Simulation summary

compound & symmetry & case & method & result & expt. \\
\hline
trigonal ordered Ga$_{0.5}$Al$_{0.5}$N & P3m1 & P3m1 order with 38% unlike pairs & SevenNet-0 (machine-learned potential) & E$_f$ -1.0 eV per atom & - \\
rhombohedral Zr$_4$WC$_5$ & R-3m & - & PBEsol & E$_f$ -0.7 eV per atom & - \\
rhombohedral ordered Mg$_{0.5}$Zn$_{0.5}$O & R-3m & -2.4% uniaxial strain along [1-100], other dimensions held & PBE & theoretical band gap E$_g$ 2.8 eV & Mg0.5Zn0.5O (alloy, P63mc): band gap = 4.5 eV (film) \\
orthorhombic Nb$_4$CN$_3$ & Imm2 & - & PBE & theoretical band gap E$_g$ 0.0 eV & - \\
tetragonal CoPt$_2$Fe & P4/mmm & - & PBE & total magnetic moment per atom 1.4 μ_B/atom & - \\
monoclinic ordered Sn$_{0.3}$Ge$_{0.4}$Si$_{0.3}$ & Cm & - & GFN1-xTB (tight binding) & bulk modulus B$_0$ 68 GPa & - \\
orthorhombic InAl$_2$N$_3$ & Cmc2$_1$ & +1% biaxial strain in the (001) plane & PBE0@PBE & theoretical band gap E$_g$ 4.0 eV & - \\
trigonal TiNb$_2$MoN$_4$ & P-3m1 & -1.5% biaxial strain in the (0001) plane, other dimensions held & AM05 & theoretical band gap E$_g$ 0.0 eV & - \\